First-principles data

mBJ predicts that orthorhombic ordered Ge0.5Sn0.5O (Pma2, #28) has a theoretical lowest direct band-gap energy E_dir of 2.779 eV.

HSE06@PBE predicts that tetragonal ordered Ba0.5Sr0.5HfO3 (P4/mmm, #123) has a theoretical energy gap of 5.44 eV.

revTPSS predicts that trigonal MnFe2Ni9 (P-3m1, #164) (+1.5% uniaxial deformation along [1-100]) has a D(E) averaged from about 0.4 eV below to about 0.4 eV above EF of 0.707 states/eV per atom, a spin polarization ratio near the Fermi energy of -41.07 %, a largest atomic spin magnetic moment of 3.283 Bohr magnetons, a strain energy Es of 2.067 meV/atom and a σ (uniaxial, tension positive) of 4.199 GPa.

DFT-LDA predicts that hexagonal Co6TiSiGe5 (P6mm, #183) (+0.75% uniaxial deformation along [0001]) has a D(E) averaged from about 0.4 eV below to about 0.4 eV above EF of 0.802 states/eV per atom and a largest atomic spin magnetic moment of 0.000 Bohr magnetons.

As measured, RbZn4As3 (P4/mmm) has a band gap of 0.58 eV (polycrystal, Arrhenius fit of intrinsic resistivity above 595 K). DFT (PBE) predicts that tetragonal RbZn4As3 (P4/mmm, #123) has a theoretical energy gap of 0.00 eV.

PBE+U gives rhombohedral Cu3Fe3MoO8 (R-3m, #166) a formation energy of -1.32 eV atom⁻¹.

DFT (PBE) predicts that hexagonal Na2CdSnO4 (P-6m2, #187) has a volume per atom of 15.0 Å^3/atom.

Experimentally, unstrained ZnTe (F-43m) has a volume of 28.22 Å³/atom (diffraction). DFT (PBE) predicts that ZnTe (F-43m) (+2% biaxial strain in the (001) plane) has a volume per atom of 30.0 Å^3/atom.

PET-OMat-S+D3(BJ) (machine-learned potential) gives α-quartz SiO2 (P3121) (-1% biaxial strain in the (0001) plane) a strain energy Es of 0.722 meV/atom and a mean in-plane stress σ∥ (positive = tensile) of -0.936 GPa.

PET-OMat-S (machine-learned potential) predicts that trigonal TaNb2TiCo8 (P3m1, #156) (+1.5% axial strain along [0001] at fixed cross-section) has a strain energy Es of 2.840 meV/atom and a σ (uniaxial, tension positive) of 4.676 GPa.

WC gives rock salt tin telluride ((001) in-plane biaxial strain of -2%) a strain energy Es of 12.32 meV/atom and a mean in-plane stress σ∥ (positive = tensile) of -3.268 GPa.

GLLB-SC predicts that a two-dimensional (2D) nanosheet of PbHgSe2 (under an in-plane biaxial strain of +1.5%) has an electron effective mass m* of 0.05 m0.

DFT (PBEsol) gives cubic V4C (Pm-3m, #221) a D(E) averaged from about 0.2 eV below to about 0.2 eV above EF of 1.230 states/eV per atom.

DFT (PBEsol) gives orthorhombic NaLaPb2O6 (Amm2, #38) (remark: doubtful) a D(E) averaged from about 0.2 eV below to about 0.2 eV above EF of 0.044 states/eV per atom.

DFT (PBEsol) gives rhombohedral GeSi2C2 (R3m, #160) ((0001) in-plane biaxial strain of +0.8%) an out-of-plane strain ε⊥ for the (0001) orientation of -0.414 %.

r2SCAN meta-GGA gives monoclinic MnNbF7 (P21/m, #11) a theoretical lowest unoccupied minus highest occupied band energy on the Brillouin-zone sampling grid (can exceed the band gap, 0 if smaller than 0.1 eV) of 2.62 eV.

DFT (PBEsol) gives tetragonal Nb2B (I4/mcm, #140) a formation energy of -0.50 eV atom⁻¹.

MACE-MPA-0 (machine-learned potential) predicts that cubic zirconium disulfide (Fm-3m, #225) has a frequency of the lowest Γ-point optical mode (negative values denote imaginary frequencies) of 167.7 cm^-1.

PET-OMAD-S (machine-learned potential) gives tetragonal Sc2CH2 (I-4m2, #119) a frequency of the lowest Γ-point optical mode (negative values denote imaginary frequencies) of 187.5 cm^-1.

DFT (PBEsol) predicts that HfTi3C2N2 (Pmm2) (+3% uniaxial strain along [010], other dimensions held) has a D(E) averaged from about 0.2 eV below to about 0.2 eV above EF of 0.294 states/eV per atom, a strain energy Es of 15.85 meV/atom and a σ (uniaxial, tension positive) of 15.87 GPa.

SevenNet-l3i5 (machine-learned potential) gives trigonal Ge5Si7 (P3m1, #156) (remark: without LO-TO splitting) an ω_max(Γ) of 441 cm^-1.

optB88-vdW gives orthorhombic ordered Ge0.0625Si0.9375 (Amm2, #38) ((010) in-plane biaxial strain of +1.5%) a theoretical lowest direct band-gap energy E_dir of 0.730 eV.

DFT-LDA predicts that LaFeO3 (Pm-3m) (at 3 GPa) (remark: doubtful: it includes the strain energy of another functional's geometry) has an enthalpy with the R-3c phase taken as zero of 6.96 meV/atom.

PET-MAD-S 1.6 (machine-learned potential) predicts that orthorhombic ordered Ta1.5Nb0.5O5 (Pmm2, #25) ((001) in-plane biaxial strain of +1%) has a strain energy Es of 2.802 meV/atom and a mean in-plane stress σ∥ (positive = tensile) of 3.580 GPa.